DFT results

indium nitride (F-43m), P substituting for N (PN), 1 in 16
functional: LDA
remark: doubtful: it includes the strain energy of another functional's geometry
substitution energy: 0.90 eV

Ti2AlC MAX phase (P63/mmc), Ca substituting for Ti, 1 in 16
functional: r2SCAN
lattice constant a: 3.082 Å
lattice constant c: 13.89 Å
mean distance from the doped site to its 3 nearest neighbours: 2.393 Å
change in volume per atom: 3.064 %

Zr3GeO8 (Fmm2), S substituting for O (SO) (3-fold site), 1 in 16
functional: r2SCAN
substitution energy: 5.03 eV

Mo6PtAl (P-4m2), neutral Mo antisite on the Al site (MoAl), 32-atom cell, from the pure elements
functional: mBEEF
remark: doubtful: it includes the strain energy of another functional's geometry
formation energy: 1.33 eV

SrScP(100) slab (P4/nmm), 22.9 Å film
functional: r2SCAN
mean distance to the nearest neighbour: 2.835 Å
distance between the film's outermost nuclei: 21.50 Å
shortest distance between two atoms: 2.562 Å

wolframite-type magnesium tungstate (P2/c), Zr substituting for W (ZrW), 1 in 4
functional: optB86b-vdW
computed widest gap near the Fermi level: 3.011 eV
computed gap between filled and empty levels: 0.174 eV
observed: undoped MgWO4 (P2/c): band gap 4.95 eV (77 K, excitation threshold of thermally stimulated luminescence)

MgLa2Sn9 (P4/mmm), Ga substituting for Sn (GaSn) (site 3 of 4), 1 in 18
functional: rev-vdW-DF2
substitution energy: 0.16 eV

Hf3RhCo2Al3(10-10) slab (P-62m), 17.8 Å film
functional: r²SCAN+rVV10
density of states within about 0.2 eV of the Fermi level: 0.657 states/eV per atom

TiTa4W5 (P4/mmm)
functional: GAM
density of states within about 0.2 eV of the Fermi level: 0.946 states/eV per atom

Pt5Al3 (Pbam), Pd substituting for Pt (PdPt) (next to 5 Al and 7 Pt), 1 in 20
functional: HSE06
substitution energy: 0.01 eV

W2S3Se (R3m)
functional: r²SCAN+D3(BJ)
bulk modulus: 60 GPa

TiV3 (P4/nmm)
functional: MEAM (force field)
shear modulus (Hill average): 83.93 GPa
Young's modulus (Hill average): 211.2 GPa
elastic constant C11: 268.6 GPa
elastic constant C12: 78.64 GPa
elastic constant C13: 83.88 GPa
elastic constant C33: 281.9 GPa